{"compound": "orthorhombic Li8SiGeO8", "space_group": "Amm2", "system": "uniaxial [010] strain of -0.5%", "method": "PBE", "maximum first-shell Ge–neighbour separation r_max [Å]": 1.792, "average transverse strain [%]": 0.118}
{"compound": "cubic Sn2ScTaO6", "space_group": "Fm-3m", "system": "under 20 GPa", "method": "PBEsol", "directionally averaged hole effective mass (harmonic mean) [m_e]": 0.324}
{"compound": "CaC2-II", "method": "HSE06@PBE", "computed VBM–CBM gap [eV]": 3.16}
{"compound": "monoclinic Co2SiWO7", "space_group": "Cm", "method": "PBEsol", "remark": "doubtful: the gap is so narrow that the bands may be crossed or inverted", "computed VBM–CBM gap [eV]": 0.07}
{"compound": "rhombohedral Nb4CN3", "space_group": "R-3m", "system": "sheared by +4.5% between the [0001] and [1-100] axes", "method": "PBEsol", "mean density of states in a window of roughly ±0.2 eV centred on E_F [states/eV per atom]": 0.416, "E(ε) − E(0) [meV atom⁻¹]": 13.34, "shear component of the stress tensor [GPa]": 8.544}
{"compound": "trigonal TaReSe3Te", "space_group": "P3m1", "system": "under 6 GPa", "method": "PBE", "remark": "doubtful", "maximum local spin moment [μ_B]": 0.002}
{"compound": "trigonal InGaAl2O6", "space_group": "P-3m1", "method": "r2SCAN", "remark": "doubtful: it includes the strain energy of another functional's geometry", "formation enthalpy [eV per atom]": -2.63}
{"compound": "LiTa2S4", "system": "2D sheet", "method": "PBE", "mean density of states in a window of roughly ±0.2 eV centred on E_F [states/eV per atom]": 0.343}
{"compound": "orthorhombic V2H", "space_group": "C222", "system": "(100)-plane biaxial strain: -2.4%", "method": "r2SCAN", "mean density of states in a window of roughly ±0.2 eV centred on E_F [states/eV per atom]": 0.610, "Fermi velocity averaged over the Fermi surface [10⁵ m/s]": 3.430, "E(ε) − E(0) [meV atom⁻¹]": 13.18, "⟨σ_∥⟩ (tension positive) [GPa]": -9.544}
{"compound": "Si2GeO6", "space_group": "C2", "method": "GW (G₀W₀@PBE)", "computed minimum direct band gap [eV]": 7.902}
{"compound": "tetragonal Hf2ZrTiS8", "space_group": "P-42m", "system": "under 5 GPa", "method": "mBJ", "remark": "doubtful", "average electron effective mass [m_e]": 0.89}
{"compound": "PtNiCuAl3", "space_group": "P3m1", "method": "MACE-MPA-0 (machine-learned potential)", "lowest zone-centre optic mode frequency (negative when imaginary) [1/cm]": 78.17}
{"compound": "orthorhombic NaY2Zn8In", "space_group": "Pmm2", "method": "vdW-DF-C09", "cell volume per atom [Å3/atom]": 18.0}
{"compound": "ErNi4Au", "space_group": "F-43m", "method": "PBEsol", "total magnetic moment per atom [μB/atom]": 0.62}
{"compound": "ilmenite AgSbO3", "space_group": "R-3", "method": "PBE", "cell volume per atom [Å3/atom]": 14.4, "observed": "AgSbO3 (Fd-3m): volume 13.44 Å³/atom (298 K, diffraction)"}
{"compound": "W3Mo3B2P2", "space_group": "Amm2", "method": "LDA", "cell volume per atom [Å3/atom]": 12.4}